With DD-RSH-CAM+SOC, we obtain for CdZn5S4Se2 [P3m1] a calculated bandgap of 2.17 eV.
Calculations on HfZr3Br8 [R3m] with DD-PBE0 yield a calculated bandgap of 1.13 eV.
With hybrid DFT (HSE06), we obtain for HfPtCuIn [F-43m] a calculated bandgap of 0.00 eV.
With DFT (r2SCAN), we obtain for MgZnIn [P-62m] (lattice parameters set to MgZnAl values) a calculated bandgap of 0.00 eV.
Calculations on gallium(III) nitride (GaN) (ε_biax = +2% in the (10-10) plane) with TM yield a calculated bandgap of 1.56 eV. Measurements on unstrained GaN (P63mc) find a band gap of 3.34 eV.
Calculations on LiIn3P2Se2 [P-4m2] with HSEsol yield a calculated bandgap of 1.62 eV.
Calculations on CoAu5 [Cmmm] with HISS (remark: not the ground state) yield a calculated bandgap of 0.00 eV.
Calculations on W3S2Se4 [P3m1] (on the lattice of Pt3S2Se4) with hybrid DFT (HSE06) yield a calculated bandgap of 0.00 eV.
With hybrid DFT (HSE06), we obtain for In2AlGaSe4 [C2] a calculated bandgap of 0.71 eV.
With DFT-PBEsol, we obtain for Mg2HgZn2Se5 [I-4m2] (P = 1 GPa) a calculated bandgap of 0.94 eV.
With hybrid DFT (HSE06), we obtain for Ba3OS2 [P-3m1] a calculated bandgap of 3.11 eV.
Calculations on Lu4SnC2Bi [P-6m2] with HSEsol yield a calculated bandgap of 0.00 eV.
Calculations on cobalt monoboride (CoB) [Pnma] (strained +4.5% in shear between [001] and [010]) with DFT-PBEsol yield a calculated bandgap of 0.00 eV. Experiment gives unstrained CoB (Pnma) a band gap of 0 eV (a metal, no gap).
Calculations on SrRh3Ga2 [P6/mmm] with DFT-PBEsol yield a calculated bandgap of 0.00 eV.
Calculations on Hf3CN [R3m] with HISS yield a calculated bandgap of 0.00 eV.
With hybrid DFT (HSE06), we obtain for B19 MoRh (strained +1.5% in shear between [100] and [001]) a calculated bandgap of 0.00 eV. In experiments on unstrained MoRh (phase not stated), the band gap is 0 eV (a metal, no gap).
Calculations on LiTiNO [P-6m2] (on the lattice of LiZrNO) with hybrid DFT (HSE06) yield a calculated bandgap of 1.47 eV.
With LAK, we obtain for BaMg4La [F-43m] a calculated bandgap of 0.00 eV.
With DFT (LDA), we obtain for SrCa2NSb [P4/mmm] a calculated bandgap of 0.20 eV.
With DFT (r2SCAN), we obtain for NaCl-type silver(I) iodide a calculated bandgap of 1.19 eV. Measurements on AgI (P63mc) find a band gap of 2.8 eV.
With PBEsol+DMFT, we obtain for BaIr2Ru [R3m] a calculated bandgap of 0.00 eV.
Calculations on L12 TaRh3 (uniaxial strain ε = -2.4% along [001]) with DFT (r2SCAN) yield a calculated bandgap of 0.00 eV.
With CAM-B3LYP, we obtain for Al3NPAs [P3m1] (uniaxial strain ε = +2% along [1-100]) a calculated bandgap of 2.87 eV.
Calculations on ScIrGa2 [Cmcm] (uniaxial strain ε = -3% along [010]) with hybrid DFT (HSE06) yield a calculated bandgap of 0.00 eV.
Calculations on CdHg2Zn2Se5 [I-4m2] (-2% biaxial strain in the (001) plane) with hybrid DFT (HSE06) yield a calculated bandgap of 0.92 eV.
Calculations on Fe2CoGe [P4/mmm] (ε_biax = -1% in the (100) plane) with BEEF-vdW yield a calculated bandgap of 0.00 eV.
Calculations on Ge3Se4O2 [P1] (+2.4% biaxial strain in the (010) plane, other dimensions held) with evGW0@PBEsol yield a calculated bandgap of 2.41 eV.
With LAK, we obtain for hexagonal magnesium diboride a calculated bandgap of 0.00 eV. Experiment gives it a band gap of 0 eV (a metal, no gap).
With hybrid DFT (HSE06), we obtain for WMo2Ru5 [Fmm2] a calculated bandgap of 0.00 eV.
Calculations on Al2B3N5 [Imm2] (ε_biax = -1% in the (001) plane) with B1WC yield a calculated bandgap of 4.25 eV.
With B3LYP, we obtain for LuGe2TaO8 [I-4] (lattice parameters set to ScGe2TaO8 values) a calculated bandgap of 5.53 eV.
With MGGAC, we obtain for KAg3Se2 [P-3m1] a calculated bandgap of 2.03 eV. Measurements on KAg3Se2 (C2/m) find a band gap of 1.0 eV (powder, UV-vis spectroscopy).